Calculated properties

DFT (LDA) predicts that PbCdS2 (space group R-3m) (using the PbCdSe2 cell parameters) (remark: without LO-TO splitting) has a highest Γ-point phonon frequency of 221 cm⁻¹.
PET-OMat-S+D3(BJ) (machine-learned potential) gives ScSbSTe2 (space group R3m) (remark: without LO-TO splitting) a highest Γ-point phonon frequency of 262 cm⁻¹.
DFT-PBE gives ZnCd2Se2Te (space group P3m1) (remark: without LO-TO splitting) a highest Γ-point phonon frequency of 205 cm⁻¹.
MACE-MPA-0 (machine-learned potential) gives Ag9In2Sb (space group P2/m) (remark: without LO-TO splitting) a highest Γ-point phonon frequency of 128 cm⁻¹.
DFT-PBEsol predicts that Cd2HgTe3 (space group I-4m2) ((001)-plane biaxial strain: -0.8%) (remark: without LO-TO splitting) has a highest Γ-point phonon frequency of 150 cm⁻¹.
SevenNet-l3i5+D3(BJ) (machine-learned potential) gives MgSn3O4 (space group Cm) (-1.2% uniaxial strain along [001]) (remark: doubtful: it relaxed to a cell whose proportions differ from the given one's by over 8%; without LO-TO splitting) a highest Γ-point phonon frequency of 463 cm⁻¹.
DFT-PBE predicts that ZrRu3C (space group Pm-3m) (remark: without LO-TO splitting) has a highest Γ-point phonon frequency of 508 cm⁻¹.
revPBE predicts that TiC (space group Fm-3m) (using the VC cell parameters) (remark: without LO-TO splitting) has a highest Γ-point phonon frequency of 627 cm⁻¹.
optB88-vdW gives 1T-HfS2 (space group P-3m1) (remark: without LO-TO splitting) a highest Γ-point phonon frequency of 329 cm⁻¹. Experiment gives it a highest zone-centre phonon of 336 cm⁻¹ (single crystal, Raman scattering).
DFT (LDA) gives SnPBr (space group P3m1) (remark: without LO-TO splitting) a highest Γ-point phonon frequency of 313 cm⁻¹.
MACE-MPA-0 (machine-learned potential) gives Gd2AlGaO6 (space group Cm) (remark: without LO-TO splitting) a highest Γ-point phonon frequency of 704 cm⁻¹.
DFT-PBEsol predicts that HgZnTe2 (space group P-4m2) (remark: without LO-TO splitting) has a highest Γ-point phonon frequency of 174 cm⁻¹.
CHGNet 0.3.0 (machine-learned potential) predicts that wurtzite CuH ((10-10)-plane biaxial strain: +1%) (remark: without LO-TO splitting) has a highest Γ-point phonon frequency of 1143 cm⁻¹.
rigid-ion Morse (force field) predicts that MgZnSiO4 (space group I2_12_12_1) (remark: without LO-TO splitting) has a highest Γ-point phonon frequency of 901 cm⁻¹.
SevenNet-l3i5 (machine-learned potential) predicts that Ga4Sb3Bi (space group P-4m2) (remark: without LO-TO splitting) has a highest Γ-point phonon frequency of 175 cm⁻¹.
DFT-PBE predicts that GeSnO3 (space group Amm2) (at 7.5 GPa) (remark: without LO-TO splitting) has a highest Γ-point phonon frequency of 740 cm⁻¹.
DFT-PBEsol predicts that AgAuSn8 (space group C222) (remark: without LO-TO splitting) has a highest Γ-point phonon frequency of 148 cm⁻¹.
DFT-PBE gives ZnSe ((001)-plane biaxial strain: -4.5%) (remark: without LO-TO splitting) a highest Γ-point phonon frequency of 213 cm⁻¹. As measured, unstrained ZnSe (zincblende, F-43m) has a highest zone-centre phonon of 207 cm⁻¹ (Raman scattering).
DFT-PBE predicts that a sheet of MoSeTe (remark: without LO-TO splitting) has a highest Γ-point phonon frequency of 316 cm⁻¹.
PBE+D3(BJ) predicts that Al2AsSb (space group R3m) (-0.75% biaxial strain in the (0001) plane) (remark: without LO-TO splitting) has a highest Γ-point phonon frequency of 365 cm⁻¹.
MACE-MPA-0 (machine-learned potential) gives Mn6IrNiN2 (space group P4/mmm) (remark: without LO-TO splitting) a highest Γ-point phonon frequency of 622 cm⁻¹.
SevenNet-0 (machine-learned potential) predicts that Ge (space group Ia-3) (remark: without LO-TO splitting) has a highest Γ-point phonon frequency of 183 cm⁻¹. In experiments on Ge (Fd-3m), the highest zone-centre phonon is 301 cm⁻¹ (Raman spectroscopy).
PET-OMAD-S (machine-learned potential) predicts that SbGaPAs (space group R3m) (remark: without LO-TO splitting) has a highest Γ-point phonon frequency of 341 cm⁻¹.
DFT-PBEsol predicts that GaAl3N4 (space group P3m1) (+1.6% [0001] uniaxial strain) (remark: without LO-TO splitting) has a highest Γ-point phonon frequency of 794 cm⁻¹.
SevenNet-l3i5 (machine-learned potential) predicts that WNbCuAl5 (space group P4/mmm) (remark: without LO-TO splitting) has a highest Γ-point phonon frequency of 341 cm⁻¹.
r2SCAN+D3(BJ) gives 6H-ZnS (space group P63mc) (remark: without LO-TO splitting) a highest Γ-point phonon frequency of 347 cm⁻¹. In the lab, ZnS (F-43m) shows a highest zone-centre phonon of 277.5 cm⁻¹ (16 K, Raman scattering).
SevenNet-l3i5 (machine-learned potential) gives NbSe2F (space group P212121) (remark: without LO-TO splitting) a highest Γ-point phonon frequency of 617 cm⁻¹.
MACE-MPA-0 (machine-learned potential) predicts that CoNiSn2 (space group P-3m1) (remark: without LO-TO splitting) has a highest Γ-point phonon frequency of 207 cm⁻¹.
DFT-PBEsol predicts that TaMn2Al (space group Fm-3m) (remark: without LO-TO splitting) has a highest Γ-point phonon frequency of 348 cm⁻¹.
DFT-PBE predicts that cubic SrTiO3 (space group Pm-3m) ((111)-plane biaxial strain: +1%) (remark: without LO-TO splitting) has a highest Γ-point phonon frequency of 501 cm⁻¹. As measured, unstrained SrTiO3 (cubic perovskite, Pm-3m) has a highest zone-centre phonon of 546.1 cm⁻¹ (single crystal, 300 K, FTIR reflectivity).
SevenNet-0 (machine-learned potential) gives Ag2SeBr6 (space group Fm-3m) (remark: without LO-TO splitting) a highest Γ-point phonon frequency of 170 cm⁻¹.
DFT-PBE gives RbAu3Se2 (space group P-3m1) (-0.75% uniaxial strain along [0001]) (remark: without LO-TO splitting) a highest Γ-point phonon frequency of 233 cm⁻¹.